Computed values

We ran PBEsol on niobium(IV) oxide (NbO₂) (I4₁/a) and found that its formation energy from the elements is -2.68 eV atom⁻¹. As measured, NbO2 (α, I41/a) has a formation enthalpy of -795.3 kJ/mol (298 K).

When WVSe₄ (P2₁/c) (in the ferromagnetic phase) is calculated with r²SCAN+rVV10 (remark: doubtful: it includes the strain energy of another functional's geometry), the formation energy from the elements is -0.50 eV atom⁻¹.

When Mg₂SiCO₆ (R32) is calculated with SevenNet-l3i5+D3(BJ) (machine-learned potential), the formation energy from the elements is -2.30 eV atom⁻¹.

When Eu₃Ni₄Al₄ (I-43m) is calculated with PBE+U, the formation energy from the elements is -0.37 eV atom⁻¹.

When tetragonal double perovskite Sr₂CdWO₆ is calculated with r²SCAN+D3(BJ)-ATM (remark: doubtful: it includes the strain energy of another functional's geometry), the formation energy from the elements is -2.65 eV atom⁻¹.

When ordered Sc₀.₅Ga₀.₅N (R-3m) is calculated with PET-MAD-S 1.6+D3(BJ) (machine-learned potential), the formation energy from the elements is -1.28 eV atom⁻¹.

We ran PBE+D3 on Al6N5P (P-6m2) (remark: doubtful: it includes the strain energy of another functional's geometry) and found that its formation energy from the elements is -0.26 eV atom⁻¹.

When cubic zinc monoselenide is calculated with LDA, the formation energy from the elements is -0.66 eV atom⁻¹. Measurements on it find a formation enthalpy of -163 kJ/mol, or -0.8447 eV/atom (298 K).

When TaZrN2 (P-6m2) is calculated with PBE, the formation energy from the elements is -1.39 eV atom⁻¹.

We ran LDA on Na₃TaO₈ (I-42m) and found that its formation energy from the elements is -1.64 eV atom⁻¹.

We ran r²SCAN+rVV10 on TiMoN₂ (P-3m1) (remark: doubtful: it includes the strain energy of another functional's geometry) and found that its formation energy from the elements is -1.21 eV atom⁻¹.

When AsSi2TaO8 (I-4m2) is calculated with PBE, the formation energy from the elements is -2.29 eV atom⁻¹.

When TaNbAsP (Cm) is calculated with PBEsol, the formation energy from the elements is -0.86 eV atom⁻¹.

When Ga₃Al₃P₅As (Pmm2) is calculated with PBE+D3(BJ) (remark: doubtful: it includes the strain energy of another functional's geometry), the formation energy from the elements is -0.46 eV atom⁻¹.

When Hf₂Ni (I4/mcm) is calculated with PBEsol, the formation energy from the elements is -0.36 eV atom⁻¹.

When NbW₃Se₈ (Pmm2) is calculated with r²SCAN+D3(BJ), the formation energy from the elements is -0.70 eV atom⁻¹.

When W₂NbCrN₄ (P3m1) is calculated with r²SCAN+rVV10 (remark: doubtful: it includes the strain energy of another functional's geometry), the formation energy from the elements is -0.63 eV atom⁻¹.

We ran BLYP on W2V2Se3Te5 (P3m1) (remark: doubtful: it includes the strain energy of another functional's geometry) and found that its formation energy from the elements is -0.24 eV atom⁻¹.

When MoReS₂Se₂ (P-6m2) is calculated with PBE+D3(BJ), the formation energy from the elements is -0.53 eV atom⁻¹.

When CdGa₂As₂ (Cmmm) is calculated with PBE+D3(BJ), the formation energy from the elements is 0.10 eV atom⁻¹.

When Au₂Cu₂InAg (I4mm) is calculated with PBE, the formation energy from the elements is 0.03 eV atom⁻¹.

When paraelectric lithium metatantalate is calculated with PBEsol, the formation energy from the elements is -2.78 eV atom⁻¹. As measured, LiTaO3 (rhombohedral, R3c) has a formation enthalpy of -1416 kJ/mol (powder, 298 K, oxide melt solution calorimetry with thermochemical cycle).

When Ba3Ti2SnO9 (Amm2) is calculated with LAK (remark: doubtful: it includes the strain energy of another functional's geometry), the formation energy from the elements is -3.12 eV atom⁻¹.

When ZrTaSiGe (Pm) is calculated with RPBE, the formation energy from the elements is -0.47 eV atom⁻¹.